{"formula": "Mo4SSeTe6", "sg": "Pm", "xc": "r2SCAN+D3(BJ)", "mean atomic volume [Å³ per atom]": 23.7}
{"formula": "ordered Ta0.25Nb0.75", "sg": "Fm-3m", "xc": "GGA-PBEsol", "mean atomic volume [Å³ per atom]": 17.5}
{"formula": "vacancy-ordered double perovskite Cs2WCl6", "sg": "Fm-3m", "experiment": "volume = 29.87 Å³/atom (293 K, diffraction)", "xc": "r²SCAN", "mean atomic volume [Å³ per atom]": 30.3}
{"formula": "Mg2CdO3", "sg": "C2/m", "case": "biaxially strained by -0.75% in the (100) plane", "xc": "DFT-LDA", "mean atomic volume [Å³ per atom]": 10.3}
{"formula": "BaCaZr2O6", "sg": "P4/mmm", "xc": "r²SCAN", "mean atomic volume [Å³ per atom]": 14.4}
{"formula": "Pb3Hf2O7", "sg": "I4/mmm", "case": "at a pressure of 1.5 GPa", "xc": "r²SCAN", "mean atomic volume [Å³ per atom]": 14.7}
{"formula": "CdZn2Te3", "sg": "P63mc", "xc": "PBE+D3(BJ)", "mean atomic volume [Å³ per atom]": 30.0}
{"formula": "Nb8C5N", "sg": "Cmmm", "case": "biaxially strained by -1.5% in the (010) plane", "xc": "DFT-LDA", "mean atomic volume [Å³ per atom]": 11.8}